DFT results

PdFe in R-3m, -1% biaxial strain in the (10-10) plane by WC → magnetic moment 1.6 μB per atom; vs lab value: unstrained Fe0.5Pd0.5 (alloy, Fm-3m): saturation moment per atom = 1.586 μB
Ni3CoGeSi3 in Pm by SevenNet-l3i5 (machine-learned potential) → formation energy -0.5 eV per atom
MnCoP in P-62m by MACE-MPA-0 (machine-learned potential) → volume 11 Å³ per atom; vs lab value: MnCoP (Pnma): volume = 11.63 Å³/atom (diffraction)
tetragonal ZrO2 by PBE → lowest optical phonon at the zone centre (negative if imaginary) 82.84 cm⁻¹
In in R-3m by PBE → volume 28 Å³ per atom; vs lab value: In (I4/mmm): volume = 26.14 Å³/atom (diffraction)
Ge3Si3N8 in Pm by PBE0 → theoretical band gap 5.6 eV
AgAuNi2 in C2/m, spins alternating (100) planes by PBE → magnetic moment 0.0 μB per atom
AlIn2Sc2BN6 in Cm by PET-OMat-S (machine-learned potential) → formation energy -0.8 eV per atom
ScN in P63/mmc by r²SCAN+rVV10 → volume 12 Å³ per atom; vs lab value: ScN (Fm-3m): volume = 10.94 Å³/atom (diffraction)
Ba2TiRuO6 in Fm-3m by PBEsol → density of states within about 0.2 eV of the Fermi level 0.307 states/eV per atom, spin polarisation near the Fermi level -55.55 %, largest spin moment on one atom 1.219 μB
Nb5MoCN5 in P3m1, at 8 GPa by LDA → density of states within about 0.4 eV of the Fermi level 0.487 states/eV per atom
AgZn in P4/mmm, +3% shear strain between [110] and [001] by PET-MAD-S 1.6 (machine-learned potential) → energy relative to the unstrained cell 2.635 meV/atom, shear stress 1.818 GPa
NaCaAlAs2 in Pmmm by PBE → volume 29 Å³ per atom
Al2YN3 in Immm by HSE06 → theoretical smallest direct gap 3.248 eV
SiGe in P3m1 by PBE → formation energy 0.0 eV per atom
Be2NaGe2 in P4/nmm by SCAN (remark: doubtful: it includes the strain energy of another functional's geometry) → formation energy 0.0 eV per atom
SnPbCa2O6 in I4/m, at 6 GPa by r2SCAN → lattice constant a 5.583 Å, lattice constant c 8.237 Å, density 6.493 g/cm³, mean distance to the nearest neighbour 2.117 Å, mean distance from the Ca site to its 8 nearest neighbours 2.622 Å
ZnPdBaAs2 in C2/m, +2.4% biaxial strain in the (001) plane by r2SCAN → density of states within about 0.2 eV of the Fermi level 0.467 states/eV per atom
ZnCaCl4, two-dimensional crystal, on the lattice of CaCdCl4 by r²SCAN+D3(BJ) → ionization energy 8.2 eV
Cs3SbAsI9 in P3m1 by PBE → formation energy -1.0 eV per atom
AlTlO2 in Fd-3m by PBEsol → theoretical smallest direct gap 2.421 eV
Fe4InLiO8 in F-43m by PBEsol (remark: not the ground state; doubtful: the average over energy may be far from the value at the Fermi level itself, and can even change the other way) → density of states within about 0.4 eV of the Fermi level 0.908 states/eV per atom, spin polarisation near the Fermi level -5.33 %
KScZr2O6 in Amm2 by SCAN → theoretical smallest direct gap 4.200 eV
Fe2RuNi2 in I4mm by PET-OMat-S (machine-learned potential) → elastic constant C44 124.6 GPa, Poisson's ratio (Hill average) 0.299, longitudinal speed of sound in a polycrystal 5.553 km/s, transverse speed of sound in a polycrystal 2.972 km/s, elastic Debye temperature 434.3 K